DFT results

At the revPBE level, NiCr₂O₄ (Imma) shows an electronic DOS in a window of about ±0.4 eV centered on the Fermi energy of 0.800 states/eV per atom, a spin polarization near the Fermi level of -2.80 % and a highest spin magnetic moment among all atomic sites of 2.246 μ_B. In experiments on NiCr2O4 (Fddd), the ordered moment is 1.83 μB (for Ni, 2 K, neutron powder diffraction).